DFT results

[HISS] ZnBa2NAs(0 1 0) (#11), 8.3-Å-thick slab: IP = 3.3 eV
[WC] Sn3Ba (#139): calculated bandgap energy = 0.0 eV [observed: Sn3Ba (P63/mmc): band gap = 0 eV (metallic, no gap)]
[HSE06 hybrid DFT] Mg2SiO4 (#164): calculated largest energy gap near the Fermi level = 6.661 eV, calculated E_gap (HOMO-LUMO) = 6.661 eV [observed: Mg2SiO4 (forsterite, Pnma): band gap = 8.7 eV (300 K, normal-incidence specular reflectance)]
[r²SCAN+D3(BJ)] Ta2NiSe6 (#12): unit-cell parameter a = 12.60 angstrom, b-axis length = 3.387 angstrom, lattice constant c = 10.39 angstrom, ρ = 7.598 g/cm^3, mean nearest-neighbour (NN) spacing = 2.446 angstrom, cell angle beta (conventional cell) = 118.1 °